DFT results

When hexagonal ScInZn₂O₅ (P6₃/mmc) (using the Zn₂InGaO₅ cell parameters) is calculated with DFT (PBEsol), the ⟨dNN⟩ is 1.960 angstrom and the average Sc-site bond length (5 nearest neighbors) is 1.979 angstrom.
We ran SevenNet-l3i5 (machine-learned potential) on tetragonal BiTl (P4/mmm) (remark: doubtful: it relaxed to a cell whose proportions differ from the given one's by over 8%) and found that its mean atomic volume is 32.7 Å3/atom.
We ran PW91 on tetragonal Sn (I4/mmm) and found that its bulk modulus B is 34 GPa. As measured, Sn (I41/amd) has a bulk modulus of 52 GPa (commercial purity).
When monoclinic AlCuCl₄ (P2/m) (ε_[100] = -2.4%, uniaxial) is calculated with PBE+D3(BJ), the longest Cu–X distance (X = first-shell neighbor) is 2.610 angstrom and the ⟨ε⊥⟩ is 0.126 %.
When trigonal Sn₂Si₆C₇Ge (P3m1) (+1.6% isotropic strain within the (0001) plane) is calculated with DFT (PBE), the mean atomic volume is 13.3 Å3/atom.
When orthorhombic Nb₂S₅ (Cmmm) is calculated with PET-MAD-S 1.6 (machine-learned potential), the ΔEf is -0.76 eV atom⁻¹.
We ran r2SCAN meta-GGA on rhombohedral SnAgAu (R3m) and found that its ΔEf is 0.11 eV atom⁻¹.
We ran r²SCAN+rVV10 on tetragonal NbTeF₂ (P4/mmm) (remark: doubtful: the pseudopotential, basis or grid may have caused an error) and found that its mean atomic volume is 22.7 Å3/atom.
When alpha-Pt₂Si (+2.4% isotropic strain within the (110) plane) is calculated with DFT (PBEsol), the density of states within about 0.2 eV of the Fermi energy is 0.252 states/eV per atom, the avg. Fermi velocity vF is 10.58 10⁵ m/s, the total energy per atom referenced to zero strain is 23.78 meV per atom and the half-trace of the in-plane stress tensor (compression negative) is 9.992 GPa.
We ran PBE+D3(BJ) on orthorhombic HgSrPBr (Pmm2) (ε_[010] = -2%, uniaxial) and found that its unit cell dimension a is 4.559 angstrom, its unit-cell parameter b is 5.799 angstrom, its unit-cell parameter c is 4.333 angstrom, its theoretical density is 5.785 g/cc, its ⟨dNN⟩ is 2.757 angstrom and its shortest Br–neighbor distance in the first coordination shell is 3.076 angstrom.
We ran DFT (PBEsol) on orthorhombic Al₂PbS₄ (Cccm) (-2% isotropic strain within the (001) plane) (remark: doubtful) and found that its direction-averaged hole mass mh (harmonic mean) is 0.915 m_e.
When rhombohedral SnBaTe₂ (R-3m) (using the BaHgTe₂ cell parameters) is calculated with GLLB-SC, the computed lowest direct bandgap is 1.946 eV.
When orthorhombic TaBiSr₂O₆ (Pmm2) is calculated with vdW-DF2, the computed band gap is 1.86 eV.
When tetragonal AlNaTe₂ (I4/mcm) is calculated with DFT (PBEsol), the Voigt–Reuss–Hill shear modulus is 8.98 GPa, the E_VRH is 24.11 GPa, the elastic tensor component C11 is 29.59 GPa, the elastic tensor component C12 is 27.34 GPa and the elastic tensor component C13 is 11.03 GPa.
We ran MACE-MPA-0 (machine-learned potential) on body-centered tetragonal Ga and found that its mean atomic volume is 18.8 Å3/atom. When Ga (Cmcm) is measured, the volume is 18.68 Å³/atom (257 K, diffraction).
When IrPdGeSi (Pm) is calculated with rev-vdW-DF2 (remark: doubtful: it includes the strain energy of another functional's geometry), the ΔEf is -0.49 eV atom⁻¹.